Calculated properties

Hf₃N₆Nb₂Zr (space group P3̄m1) was studied in DFT (r2SCAN), where its D_calc equals 10.92 g/cm³, its mean nearest-neighbour distance equals 2.228 Å, its lattice constant a equals 3.175 Å, its c-axis lattice parameter equals 15.62 Å and its ⟨d⟩ from the Zr site to its 6 NNs equals 2.324 Å.
GaAsP2S6 (space group P21) was studied in SCAN, where its hole effective mass mh* harmonically averaged over directions equals 0.685 m₀.
TaV₂ Laves phase (space group Fd3̄m) was studied in optB88-vdW, where its DOS at the Fermi level equals 1.898 states/eV per atom.
A sheet of Ge2CrWTe6 was studied in DFT (PBEsol), where its net magnetic moment μ equals 0.27 μ_B/atom.
Ge₄Si₃Sn (space group P4̄3m) was studied in SevenNet-0 (machine-learned potential) (remark: without LO-TO splitting), where its highest phonon wavenumber at q = 0 (without LO–TO splitting) equals 331 cm-1.
C₆Si₅Sn (space group Pm) (biaxially strained by +1.5% in the (001) plane) was studied in GFN1-xTB (tight binding), where its average volume per atom equals 11.8 Å^3/atom.
Experiment gives unstrained NaPb3 (Pm-3m) a volume of 29.13 Å³/atom (diffraction). Within DFT-LDA, NaPb₃ (space group P4/mmm) (biaxially strained by -2.25% in the (110) plane) is found to have an average volume per atom of 26.3 Å^3/atom.
Within PBE+D3(BJ), BiSb₃Se₂Te₄ (space group Cm) (+0.75% [010] uniaxial strain) is found to have a longest Sb–neighbour distance in the first coordination sphere of 3.125 Å and a mean lateral strain ε_lat of -0.247 %.
Ge₃N₈Si₂Sn (space group Pm) was studied in DFT (PBE), where its electron effective mass equals 0.32 m₀.
As measured, unstrained FeNi2 (awaruite, Pm-3m) has a density of 8.1 g/cm³ (natural mineral, specific gravity, minor Co, S and SiO2). Within DFT (PBEsol), FeNi2 (space group I4/mmm) (+0.8% biaxial strain in the (001) plane) is found to have a lattice constant a of 2.491 Å, a c-axis lattice parameter of 10.35 Å, a D_calc of 8.956 g/cm³, a mean nearest-neighbour distance of 2.462 Å, a distance from iron to the closest atom in its first coordination shell of 2.462 Å and a longest Fe–neighbour distance in the first coordination sphere of 2.491 Å.
Within DFT (r2SCAN), Li2W2O7 (space group P-1) (+2% biaxial strain in the (001) plane) (remark: doubtful: two programs disagree under PBEsol) is found to have a hole effective mass mh* harmonically averaged over directions of 4.638 m₀.
Within DFT (PBEsol), AsLiPb (space group P4₂/mmc) is found to have an average volume per atom of 27.2 Å^3/atom.
Within DFT (PBE), AlBiLaO₆Sc (space group R3) (-1.2% [11̄00] uniaxial strain) is found to have a strain energy of 1.179 meV/atom and a uniaxial tensile stress (negative in compression) of -2.204 GPa.
CrO₂Pd delafossite ([0001], [11̄00] shear strain component = +3.6%) was studied in MACE-MPA-0 (machine-learned potential) (remark: not the ground state), where its strain energy equals 1.626 meV/atom and its σ_shear equals 1.257 GPa.
Within rev-vdW-DF2, NiP₂S₆Ti (space group C2) (remark: doubtful) is found to have an electron effective mass of 1.33 m₀.
K₆NbSe₁₆Ta (space group C2) (biaxially strained by -2% in the (001) plane) was studied in DFT (PBE), where its lattice constant a equals 13.15 Å, its unit-cell parameter b equals 8.421 Å, its c-axis lattice parameter equals 13.72 Å, its D_calc equals 3.931 g/cm³, its mean nearest-neighbour distance equals 2.640 Å and its distance from niobium to the closest atom in its first coordination shell equals 2.666 Å.